Calculated properties

thorium nitride bromide (space group P4/nmm, tetragonal) by r2SCAN+D3(BJ) → average volume per atom 21.3 Å^3/atom
Ge1 Mg2 N4 Sn1 (space group Pmn2_1, orthorhombic) by SCAN+rVV10 → average volume per atom 12.6 Å^3/atom
Cd1 Ti3 Zn2 (space group Cmmm, orthorhombic) by HSE06 → average volume per atom 16.7 Å^3/atom
Ce1 H1 Te1 (space group P6_3/mmc, hexagonal) by LDA → average volume per atom 19.9 Å^3/atom
Cs2 Ge1 P2 (space group Ibam, orthorhombic), biaxially strained by -3.6% in the (100) plane by PBEsol+D3 → average volume per atom 30.8 Å^3/atom
Heusler TaCo2Al, biaxially strained by -2.25% in the (001) plane by PBEsol → average volume per atom 12.5 Å^3/atom
Cd3 Mg1 Se2 Te2 (space group Amm2, orthorhombic) by LDA → average volume per atom 29.4 Å^3/atom
silver aluminum telluride (space group R-3m, rhombohedral) by r²SCAN → average volume per atom 24.8 Å^3/atom; vs expt.: AgAlTe2 (I-42d): volume 29.31 Å³/atom (diffraction)
tantalum diantimonide (space group I4/mmm, tetragonal) by PET-OMat-S (machine-learned potential) → average volume per atom 21.8 Å^3/atom
Al1 P1 S3 (space group C2/m, monoclinic) by PET-OMAD-S+D3(BJ) (machine-learned potential) → average volume per atom 20.2 Å^3/atom
Cu1 Hf1 Pd1 (space group P4/nmm, tetragonal) by optB86b-vdW → average volume per atom 16.0 Å^3/atom
Cu2 I6 Te1 (space group R-3, rhombohedral) by PET-OMat-S+D3(BJ) (machine-learned potential) → average volume per atom 33.8 Å^3/atom
TaMo3Se7Te (space group P3m1), at 3 GPa by rVV10 → average volume per atom 21.1 Å^3/atom
Ga1 Na1 S4 Sn1 (space group I-4, tetragonal) by r²SCAN → average volume per atom 26.1 Å^3/atom
titanium monoselenide (space group Pm-3m, cubic) by PET-OMat-S (machine-learned potential) → average volume per atom 16.5 Å^3/atom; vs expt.: TiSe (P63/mmc): volume 17.06 Å³/atom (diffraction)
Sb3O4Br (space group P4/mmm) by LDA → average volume per atom 15.8 Å^3/atom
I1 K1 Pb1 Se1 (space group R3m, rhombohedral) by r²SCAN → average volume per atom 36.1 Å^3/atom
Lu2C3N6 (space group R-3c) by rev-vdW-DF2 → average volume per atom 15.2 Å^3/atom; vs expt.: volume 15.13 Å³/atom (293 K, diffraction)
SrCu2S2 (space group P-3m1) by PET-OMAD-S (machine-learned potential) → average volume per atom 17.8 Å^3/atom
NaIrSe2 (space group R3m) by r²SCAN → average volume per atom 20.9 Å^3/atom
Au1 Ge2 (space group C2/c, monoclinic) by HSE03 → average volume per atom 18.6 Å^3/atom
zirconium trisulfide (space group P2_1/m, monoclinic) by rev-vdW-DF2 → average volume per atom 20.8 Å^3/atom
Ni1 Sb1 Sc2 (space group Amm2, orthorhombic) by r2SCAN-L → average volume per atom 20.1 Å^3/atom
Zn8S6SeTe (space group R3m) by Stillinger-Weber (force field) → average volume per atom 21.5 Å^3/atom
Cs1 K1 S1 (space group P4_2/mmc, tetragonal) by HSE06 → average volume per atom 40.5 Å^3/atom
HgF2 (space group Pnma), +3% uniaxial strain along [100] by PET-OMAD-S+D3(BJ) (machine-learned potential) → average volume per atom 12.7 Å^3/atom; vs expt.: unstrained HgF2 (Fm-3m): volume 14.17 Å³/atom (diffraction)
magnesium germanium arsenide (space group Pna2_1, orthorhombic) by SG4 → average volume per atom 24.5 Å^3/atom
ZrSn2S5Se (space group P3m1), +0.8% biaxial strain in the (0001) plane by LDA → average volume per atom 22.0 Å^3/atom
dipotassium disulfide (space group P6_3/mmc, hexagonal) by PET-OMat-S (machine-learned potential) → average volume per atom 31.0 Å^3/atom
Ba2 O6 Pb1 Sn1 (space group C2/m, monoclinic) by HSEsol → average volume per atom 14.4 Å^3/atom
Cu2 Sn2 Sr1 (space group C2/m, monoclinic), uniaxial [001] strain of +2% by HSE06 → average volume per atom 22.9 Å^3/atom
C2 Hf1 Lu1 Sc1 (space group Imm2, orthorhombic) by r2SCAN+SOC → average volume per atom 16.0 Å^3/atom